compound & space group & case & functional & remark & result & experiment \\
\hline
LaLuCN2O2 & P3m1 & - & DFT (PBEsol) & - & stiffness matrix element C33 214.0 GPa; stiffness matrix element C44 11.69 GPa; ν$_{H}$ 0.402; isotropic aggregate V$_{P}$ 4.948 km s⁻¹; transverse sound velocity v$_{t}$ of the polycrystalline aggregate 2.000 km s⁻¹; Θ$_{D}$ (elastic) 275.7 K & - \\
BaLa2O2 & I4/mmm & on the lattice of BaY2O2 & DFT (PBEsol) & - & average DOS within approximately ±0.2 eV of the Fermi level 1.139 states/eV per atom; Drude plasma energy ħω_p averaged over directions 2.128 eV; bare in-plane plasma frequency ω$_{p}$,ab 2.310 eV; intraband plasma energy for polarisation parallel to the c axis 1.707 eV; product of resistivity and electron mean free path, averaged over directions 21.93 10⁻¹⁶ Ω m²; ρλ perpendicular to the c-axis 19.57 10⁻¹⁶ Ω m² & - \\
P$_{2}$Sb$_{2}$TaTi$_{3}$ & P3m1, trigonal & - & HSE06 hybrid DFT & - & enthalpy of formation -0.90 eV/atom & - \\
HfNbMo2N4 & P2/m & - & r2SCAN meta-GGA & - & average DOS within approximately ±0.2 eV of the Fermi level 0.409 states/eV per atom & - \\
ZrTiGe2 & P2/m & - & optB88-vdW & - & atomic volume 18.0 A^3/atom & - \\
CoGa$_{5}$La & P4/mmm, tetragonal & - & HSE06 hybrid DFT & - & enthalpy of formation -0.37 eV/atom & - \\
AsIn$_{6}$P$_{5}$ & P-4m2, tetragonal & - & DFT (PBEsol) & without LO-TO splitting & highest Γ-point phonon frequency 326 1/cm & - \\
C$_{4}$NbZr$_{3}$ & Pmmm, orthorhombic & - & r2SCAN meta-GGA & - & enthalpy of formation -0.98 eV/atom & - \\
HfMn$_{3}$Nb$_{2}$ & P4/mmm, tetragonal & - & DFT-LDA & - & calculated electronic band gap 0.00 eV & - \\
MnRu$_{2}$Ta & P4/mmm, tetragonal & - & DFT (PBEsol) & - & K$_{0}$ 254 GPa & - \\
Ca4TeSeF4 & Cmmm & - & r2SCAN+D3(BJ) & - & enthalpy of formation -3.38 eV/atom & - \\
CFO$_{3}$RbSr & P-6m2, hexagonal & lattice parameters set to KSrCO$_{3}$F values & DFT (PBEsol) & - & CBM effective mass 0.56 m_e & - \\
AlInO$_{8}$V$_{2}$ & C2/m, monoclinic & - & PBEsol0 & - & calculated electronic band gap 5.39 eV & - \\
BaMg$_{3}$O$_{4}$ & Cmmm, orthorhombic & - & BEEF-vdW & - & atomic volume 12.8 A^3/atom & - \\
Ca2PdGe & Amm2 & - & PET-MAD-S 1.6 (machine-learned potential) & - & Hill shear modulus 20.81 GPa; polycrystalline Young's modulus (Hill) 54.57 GPa; ν$_{H}$ 0.311; isotropic aggregate V$_{P}$ 4.201 km s⁻¹; transverse sound velocity v$_{t}$ of the polycrystalline aggregate 2.200 km s⁻¹; Θ$_{D}$ (elastic) 250.5 K & - \\
AlCuPt$_{2}$ & I4/mmm, tetragonal & - & HISS & - & average DOS within approximately ±0.2 eV of the Fermi level 0.178 states/eV per atom; average Fermi velocity 12.91 10⁵ m/s & - \\
KS$_{2}$Y & R-3m, rhombohedral & +1% isotropic strain within the (11-20) plane & HSE06 hybrid DFT & - & calculated electronic band gap 3.31 eV & KS2Y (R-3m): band gap = 4.01 eV (doped, band edge in photoluminescence excitation) \\
In$_{4}$Se$_{7}$Sn & P-3m1, trigonal & - & rVV10 & without LO-TO splitting & highest Γ-point phonon frequency 181 1/cm & - \\
LaSiTa & P4/nmm, tetragonal & - & rev-vdW-DF2 & doubtful & average DOS within approximately ±0.2 eV of the Fermi level 0.643 states/eV per atom & - \\
magnesium orthosilicate & Fddd, orthorhombic & - & HSE06 hybrid DFT & - & calculated minimum vertical band gap 6.193 eV & Mg2SiO4 (forsterite, Pnma): optical gap = 7.5 eV (single crystal, onset of absorption, possibly excitonic, band gap may be higher, optical transmission) \\
RbAlS2 & Ama2 & - & SG4 & - & static dielectric constant κ 9.3 & - \\
AlPbRe & I4mm, tetragonal & - & WC & - & atomic volume 17.5 A^3/atom & - \\
CdCl$_{3}$Fr & Pm-3m, cubic & - & PET-MAD-S 1.6+D3(BJ) (machine-learned potential) & without LO-TO splitting & highest Γ-point phonon frequency 243 1/cm & - \\
AlInN2 & P-4m2 & +1% uniaxial strain along [100] & WC & - & calculated minimum vertical band gap 1.052 eV & Al0.5In0.5N (alloy, wurtzite, P63mc): optical gap = 2.56 eV (film, sputtered on sapphire, degenerate n-type 10^20-10^21 cm-3, Burstein-Moss shifted) \\
Pb2CdSnTe4 & R-3m & - & MACE-MPA-0 (machine-learned potential) & - & enthalpy of formation -0.37 eV/atom & - \\
AgHf$_{2}$Zr & P4/mmm, tetragonal & - & PET-MAD-S 1.6 (machine-learned potential) & - & atomic volume 21.2 A^3/atom & - \\
CdIn2SiAs2P2 & Fmm2 & - & HSE06 hybrid DFT & - & enthalpy of formation -0.28 eV/atom & - \\
D022 Ni$_{3}$Ta & I4/mmm, tetragonal & - & MACE-MPA-0 (machine-learned potential) & - & atomic volume 12.5 A^3/atom & volume = 12.26 Å³/atom (diffraction) \\
zinc-blende indium nitride & - & ε_[111] = -1.2%, uniaxial & GFN1-xTB (tight binding) & - & atomic volume 17.3 A^3/atom & unstrained InN (P63mc): volume = 15.39 Å³/atom (diffraction) \\
Mg2SeTe & R3m & - & DFT (PBEsol) & - & enthalpy of formation -0.99 eV/atom & - \\
Rb3K2I5 & Immm & - & HSE06 hybrid DFT & - & calculated electronic band gap 4.17 eV & - \\
W2Mo & Cmmm & - & vdW-DF-cx & - & average DOS within approximately ±0.2 eV of the Fermi level 0.509 states/eV per atom & - \\